| Compound | Symmetry | System | lab value | Theory | Remark | Mean atomic volume [Å^3/atom] |
|---|---|---|---|---|---|---|
| O₈PbSiSn₂ | I4̄m2 | - | - | GGA-PBEsol | - | 12.2 |
| beta-tin Si | I41/amd | - | Si (Fd-3m): volume 20.02 Å³/atom (diffraction) | MS2 | doubtful: it relaxed to a cell whose proportions differ from the given one's by over 8% | 15.1 |
| CuAlC2O6 | R-3 | +0.75% biaxial strain in the (0001) plane | - | GGA-PBEsol | - | 9.1 |
| ordered Si₀.₅Ge₀.₁₂₅Sn₀.₃₇₅ | R3m | biaxially strained by +0.8% in the (0001) plane | - | GFN1-xTB (tight binding) | - | 26.3 |
| ordered W₀.₂₅Mo₀.₇₅ | P2/m | - | - | SCAN | - | 15.6 |
| CGe₃Si₃Sn | Cm | biaxially strained by +0.75% in the (010) plane | - | GFN1-xTB (tight binding) | - | 20.5 |
| Co2Pd | P-3m1 | -1.5% uniaxial strain along [0001] | - | PET-OMat-S (machine-learned potential) | - | 12.5 |
| Al₂B₃Sb₅ | I4̄m2 | biaxially strained by +1% in the (001) plane | - | GGA-PBE | - | 23.1 |
| AlAsGaSb | R3m | - | - | GGA-PBE | - | 27.2 |
| rock-salt AgCl | - | initial structure: rock salt | volume 21.33 Å³/atom (diffraction) | GGA-PBE | - | 22.4 |
| cubic perovskite H₃KMg | - | biaxially strained by +0.75% in the (001) plane | unstrained H3KMg (Pm-3m): volume 13.04 Å³/atom (diffraction) | r²SCAN | - | 12.8 |
| CoNi3 | P63/mmc | - | - | r²SCAN | - | 10.6 |
| cubic perovskite F₃RbV | - | - | volume 14.63 Å³/atom (diffraction) | GGA-PBEsol | - | 14.1 |
| ZnCd5Te6 | P31m | +2% biaxial strain in the (0001) plane | - | PET-MAD-S 1.6 (machine-learned potential) | - | 34.8 |
| ordered Sc₀.₂₅In₀.₇₅N | Pm3̄m | - | - | SCAN | - | 12.3 |
| Li2Cr3TeO8 | R-3m | +0.75% biaxial strain in the (10-10) plane | - | PET-OMat-S (machine-learned potential) | - | 11.5 |
| C54 TiSi2 | Fddd | at 12 GPa | TiSi2 (Fddd) at ambient pressure: volume 14.14 Å³/atom (diffraction) | GGA-PBEsol | - | 12.9 |
| 14H-CSi | - | -0.8% [112̄0] uniaxial strain | unstrained CSi (P3m1): volume 10.35 Å³/atom (diffraction) | PET-MAD-S 1.6 (machine-learned potential) | - | 10.3 |
| Co₅Cu | P3̄m1 | - | - | MEAM (force field) | - | 11.2 |
| AlGaS₆Sc₂ | Cm | - | - | GGA-PBEsol | - | 19.7 |
| CHfNTi | P4/mmm | biaxially strained by -0.8% in the (100) plane | - | GGA-PBEsol | - | 10.7 |
| GeSc₄Te₇ | P3̄m1 | biaxially strained by -0.8% in the (0001) plane | - | vdW-DF-cx | - | 28.8 |
| AlBi₂CuP₂ | C2 | - | - | GGA-PBEsol | - | 21.9 |
| CHfN₂Ti₂ | P3m1 | - | - | GGA-PBE | - | 10.6 |